Calculated properties

alpha-quartz silica / non-SCC DFTB (tight binding) (remark: without LO-TO splitting) / highest zone-center phonon 1178 cm-1 [experiment: highest zone-centre phonon 1157 cm⁻¹ (1.5 K, infrared reflectivity fit)]